First-principles data

Crystal	Symmetry	System	Theory	ΔHf [eV/atom]	observed
tetragonal Al4Ac	I4/mmm	-	PBEsol	-0.31	-
CsIr4Al3Ge	P4/nmm	-	r²SCAN+rVV10	-0.77	-
monoclinic HfCa16Si7O32	Pm	-	PBE0	-3.19	-
orthorhombic Al2YN3	Cmc21	-	r²SCANh	-1.66	-
MgRe2N4	Cmc21	-	r²SCAN	-0.51	-
orthorhombic CoBaN	Pnma	-	r²SCAN	-0.55	-
orthorhombic titanium dioxide (TiO2)	Cmce	-	r²SCAN	-3.30	TiO2 (rutile, P42/mnm): formation enthalpy = -944 kJ/mol (298 K)
PtGe2	Pnnm	-	r²SCAN	-0.32	-
tetragonal Ta2Ti2Sr2NaKN8	P4mm	-	r²SCAN	-1.30	-
TlGa3(BO3)4	R-3c	-	r²SCAN+rVV10	-2.21	-
cubic K7CsSi8	Pa-3	nonmagnetic calculation	r²SCAN+rVV10	-0.11	-
stannite Cu2ZnSiTe4	I-42m	-	HSE06	-0.31	-
PdSi	P213	-	r²SCAN	-0.30	PdSi (Pnma): formation enthalpy = -57.7 kJ/mol (298 K)
monoclinic yttrium disulfide (YS2)	P21/c	-	r²SCAN	-1.99	-
triclinic (H3O)6Sn2SbCl18·24H2O	P-1	-	r²SCAN+rVV10	-1.08	-
orthorhombic K2TiO4	Pbcn	-	HSE06	-2.12	-
tetragonal Pd9La8Se12	I-42d	-	r²SCAN	-1.49	-
hexagonal Ga9Ta6Ti24CsC18O6	P-62m	-	r²SCAN	-1.20	-
orthorhombic Sr2GeSi	Amm2	-	r²SCAN+rVV10	-0.65	-
Pt3In2	Pnma	-	r²SCAN	-0.54	-
cubic Pt8Zr3Sc4	Pm-3m	-	r²SCAN	-1.09	-
trigonal Y7Ca3Ge6	P312	-	r²SCAN	-0.87	-
monoclinic IrNiGe2	C2/m	-	r²SCAN	-0.27	-
monoclinic palladium(II) fluoride (PdF2)	P21/c	-	HSE06	-1.38	PdF2 (P42/mnm): formation enthalpy = -495 kJ/mol (at 298 K, by solution calorimetry)